Simulation summary

BaSrNi2O4 (I4/mmm)
functional: r2SCAN meta-GGA
calculated density: 6.06 g/cm³
energy above the convex hull of competing phases: 164 meV per atom
atomisation energy per atom: 4.98 eV/atom
DOS(EF): 0.27 per eV per atom

Ti2SeS2 (P-1)
functional: r2SCAN+rVV10
calculated density: 4.38 g/cm³
energy above the convex hull of competing phases: -4 meV per atom
atomisation energy per atom: 5.32 eV/atom
DOS(EF): 0.48 per eV per atom

tetragonal Ti5Co2ZnC5 (titanium cobalt zinc carbide) (P4/mmm, no. 123)
functional: r2SCAN meta-GGA
calculated density: 5.78 g/cm³
atomisation energy per atom: 6.27 eV/atom
DOS(EF): 0.332 per eV per atom

Bi4Fe2O9 (Pc)
functional: r2SCAN+U
calculated density: 8.01 g/cm³

NaAgF4 (I4/mcm)
functional: r2SCAN meta-GGA
net spin moment: 0.00 μ_B/atom

cubic ScAuGe (scandium gold germanide) (F-43m, no. 216), type: ZrBeSi
functional: SCAN
relative energy of the ZrBeSi-type structure: 110 meV per atom

rhombohedral MoAgAsS (R3m, no. 160)
functional: r2SCAN+rVV10
calculated density: 7.23 g/cm³
atomisation energy per atom: 4.20 eV/atom

monoclinic Sr3SnO4 (strontium tin oxide) (P21/m, no. 11)
functional: r2SCAN meta-GGA
mean atomic volume: 17.3 Å3/atom

triclinic IrMoO5 (iridium molybdenum oxide) (P-1, no. 2)
functional: PET-OMat, harmonic, on a structure that the potential relaxed and DFT didn't
MLIP-predicted lowest ω_opt(Γ) (< 0 if imaginary): 27 cm-1
ω_max(Γ) (MLIP, no LO-TO splitting): 925 cm-1
lowest cell-doubling zone-boundary phonon frequency (MLIP, imaginary modes shown as negative): 11 cm-1
wavenumber of the largest imaginary mode from a machine-learned force field (written as negative, 0 if absent): 0 cm-1
phonon ω_max (MLIP): 965 cm-1
first moment of the normalised phonon DOS from a machine-learned potential: 391 cm-1

ZnThO3 (Pnma)
functional: r2SCAN meta-GGA
calculated density: 9.15 g/cm³
energy above the convex hull of competing phases: 165 meV per atom
atomisation energy per atom: 6.19 eV/atom

trigonal CsRb2I2 (cesium rubidium iodide) (P-3m1, no. 164)
functional: rev-vdW-DF2
E_exfol: 17.9 meV/Å²
ionisation energy of a free-standing layer: 2.59 eV
net sheet magnetisation of a free-standing layer: 0 μB per nm²
calculated Eg(monolayer) − Eg(bulk): 0.00 eV
vacuum level offset ΔE_vac between the two sides of an isolated layer: 0.00 eV

trigonal GaHfN (gallium hafnium nitride) (P3m1, no. 156)
functional: r2SCAN meta-GGA
mean atomic volume: 14.2 Å3/atom

orthorhombic ordered Cs0.75Li0.25Ge (Pnma, no. 62)
functional: r2SCAN meta-GGA
net spin moment: 0.00 μ_B/atom

tetragonal MoCuSi2 (molybdenum copper silicide) (P4/nmm, no. 129)
functional: r2SCAN meta-GGA
mean atomic volume: 13.0 Å3/atom

orthorhombic HfTi2O6 (hafnium titanium oxide) (Fddd, no. 70)
functional: r2SCAN meta-GGA
calculated density: 5.57 g/cm³
energy above the convex hull of competing phases: 36 meV per atom
atomisation energy per atom: 7.09 eV/atom

hexagonal Li2BaSiO4 (barium lithium orthosilicate) (P63cm, no. 185)
functional: HSE06 hybrid DFT
calculated Eg (direct): 6.31 eV

rhombohedral Na14Cu2Os7Ta9O48 (R-3, no. 148)
functional: r2SCAN+U
formation energy from the elements: -2.26 eV/atom

MnTi2GeO6 (P-1)
functional: r2SCAN+U
maximum magnetic moment on an individual atom: 4.16 μ_B
saturation magnetization: 0.00 T
FM stabilisation energy against the most favourable competing order: -4 meV per magnetic atom

LuYCo2C2 (P42/mcm), (113) surface
functional: r2SCAN meta-GGA
work function φ: 3.45 eV

cubic HfMn7Co16Si8 (hafnium manganese cobalt silicide) (Fm-3m, no. 225), (111) surface plane
functional: r2SCAN meta-GGA
surface formation energy: 2.63 J m⁻²

orthorhombic LiMn2NbO6 (lithium manganese niobium oxide) (Pbcn, no. 60)
functional: a learned potential, on a structure that the potential relaxed and DFT didn't
volume after relaxation with a machine-learning interatomic potential instead of DFT: 10.84 Å3/atom
formation energy from a machine-learning potential on its own relaxed structure without DFT relaxation: -2.333 eV/atom
MLIP energy above competing phases (MLIP-relaxed structure, no DFT relaxation): 90 meV per atom

orthorhombic Al2WN4 (aluminum tungsten nitride) (Cmmm, no. 65)
functional: r2SCAN meta-GGA
calculated density: 6.59 g/cm³
energy above the convex hull of competing phases: 327 meV per atom
atomisation energy per atom: 5.71 eV/atom
DOS(EF): 0.11 per eV per atom

rhombohedral As2O3 (arsenious oxide) (R3m, no. 160)
functional: HSE06+D3
mean atomic volume: 17.7 Å3/atom
measured: As2O3 (P21/c): volume = 15.41 Å³/atom (diffraction)

monoclinic Ag2NbO3 (silver niobium oxide) (P21/c, no. 14)
functional: r2SCAN+rVV10
calculated density: 7.09 g/cm³
energy above the convex hull of competing phases: 11 meV per atom
atomisation energy per atom: 5.37 eV/atom
DOS(EF): 0.08 per eV per atom

trigonal ZnNiFeInO5 (P3m1, no. 156)
functional: r2SCAN+U
E(lowest collinear) − E(spin spiral): 7.8 meV per magnetic atom
twist rate of the spin spiral: 737 ° per nm
spin-spiral wavelength λ: 5 Å
angular deviation δθ from collinearity for the nearest twisted spin pair in the magnetic spiral: 60 degrees

cubic intermetallic Ni2TaGa (Fm-3m, no. 225)
functional: r2SCAN meta-GGA
calculated density: 11.77 g/cm³
energy above the convex hull of competing phases: 37 meV per atom
atomisation energy per atom: 5.39 eV/atom
DOS(EF): 0.48 per eV per atom

orthorhombic Bi4O7 (bismuth oxide) (Cmcm, no. 63)
functional: r2SCAN meta-GGA
calculated density: 9.54 g/cm³
energy above the convex hull of competing phases: 45 meV per atom
atomisation energy per atom: 3.79 eV/atom

MoPt2-type CrNi2
functional: DFT (PBEsol)
formation energy from the elements: -0.05 eV/atom

orthorhombic Nb2N3 (niobium nitride) (Immm, no. 71), without spin polarization
functional: r2SCAN meta-GGA
formation energy from the elements: -1.11 eV/atom

BiV3O6 (P212121)
functional: r2SCAN+U+rVV10
mean atomic volume: 11.3 Å3/atom

trigonal YbYI5 (ytterbium yttrium iodide) (P-3, no. 147)
functional: r2SCAN+rVV10
formation energy from the elements: -1.67 eV/atom

Ti2CrMn (Fm-3m), (100) surface
functional: r2SCAN meta-GGA
surface formation energy: 1.86 J m⁻²